Computed values

r2SCAN+rVV10 predicts that Co6Hf2Sc3Ta (Cmmm) has a magnetic moment of 0.35 μB/atom.

DFT-PBEsol predicts that SnTmZn (P63/mmc) has a magnetic moment of 0.41 μB/atom.

DFT (LDA) gives F6ReSn (R-3) (lattice parameters set to PbReF6 values) a magnetic moment of 0.38 μB/atom.

rSCAN predicts that Al2CoIr (P4/mmm) has a magnetic moment of 0.10 μB/atom.

v2-sregTM predicts that YMn2Sn2 (I4/mmm) (remark: not the ground state) has a magnetic moment of 1.47 μB/atom.

MGGAC predicts that FeS5Ta2Te (Cm) has a magnetic moment of 0.26 μB/atom.

DFT-r2SCAN gives Fe2GeMnSi (Pmma) a magnetic moment of 1.45 μB/atom.

AM05 gives Pt4Co4Ga (I4/mmm) a magnetic moment of 0.88 μB/atom.

PBEsol+SOC gives L10 CoPt (P4/mmm) (FM configuration) a magnetic moment of 1.08 μB/atom. Experimentally, CoPt (P4/mmm) has a net moment of 1.2 μB/atom.

DFT (LDA) gives CoFeTaTi (F-43m) a magnetic moment of 0.31 μB/atom.

DFT-r2SCAN gives F2Mn (P4/nbm) a magnetic moment of 0.00 μB/atom.

mBEEF gives Rb3ErV2O8 (P-3m1) (remark: not the ground state) a magnetic moment of 0.21 μB/atom.